DFT results

[HSE06+D3(BJ)] O in R3̄m, #166, at a pressure of 1.5 GPa: calculated band gap = 3.58 eV
[optPBE-vdW] Ga₄CuIr₃La₂ in P4̄m2, #115, +2% equibiaxial strain in (110), other strain components zero: calculated band gap = 0.00 eV
[r2SCAN+D3(BJ)] C₁₀H₁₀Cl₄N₂Pt in C2/m, #12, at a pressure of 1 GPa: calculated band gap = 1.04 eV
[HSE06 hybrid DFT] A15 Nb3Al in Pm-3n, -1% uniaxial strain along [001]: calculated band gap = 0.00 eV [experiment: unstrained Nb3Al (Pm-3n): band gap = 0 eV (a metal, no gap)]